{"compound": "bismuth oxide (Bi₂O₃)", "space_group": "P-3m1", "system": "under 4.5 GPa", "lab value": "Bi2O3 (P-421c) at ambient pressure: volume = 16.88 Å³/atom (diffraction)", "method": "PET-OMAD-S (machine-learned potential)", "average volume per atom [A^3/atom]": 14.6}
{"compound": "GaAl2P2As", "space_group": "P3m1", "method": "GGA-PBEsol", "average volume per atom [A^3/atom]": 21.2}
{"compound": "K₂ClBr", "space_group": "P4/mmm", "method": "MACE-MPA-0 (machine-learned potential)", "average volume per atom [A^3/atom]": 30.4}
{"compound": "ScBP₂", "space_group": "Amm2", "method": "SevenNet-0 (machine-learned potential)", "average volume per atom [A^3/atom]": 15.6}
{"compound": "cubic CdF₂", "system": "under biaxial strain of +2% in the (111) plane", "lab value": "unstrained CdF2 (Fm-3m): volume = 13.03 Å³/atom (diffraction)", "method": "PET-OMat-S (machine-learned potential)", "average volume per atom [A^3/atom]": 14.0}
{"compound": "Ti₂SiGe", "space_group": "P-6m2", "system": "under biaxial strain of -1.6% in the (0001) plane", "method": "DFT-LDA", "average volume per atom [A^3/atom]": 16.2}
{"compound": "CuRb₂SbCl₆", "space_group": "P-3m1", "system": "under 3 GPa", "method": "GGA-PBEsol", "average volume per atom [A^3/atom]": 24.1}
{"compound": "Cu", "lab value": "volume = 11.83 Å³/atom (diffraction)", "method": "r²SCAN", "average volume per atom [A^3/atom]": 11.5}
{"compound": "Tl2VCS", "space_group": "P-6m2", "method": "GGA-PBE", "average volume per atom [A^3/atom]": 20.5}
{"compound": "GeSiO₄", "space_group": "Pmma", "method": "r²SCAN", "average volume per atom [A^3/atom]": 18.7}
{"compound": "Ba₂AsNbO₆", "space_group": "P4/mmm", "method": "GGA-PBE", "average volume per atom [A^3/atom]": 14.5}
{"compound": "NaCaLaI6", "space_group": "P312", "method": "AM05", "average volume per atom [A^3/atom]": 41.2}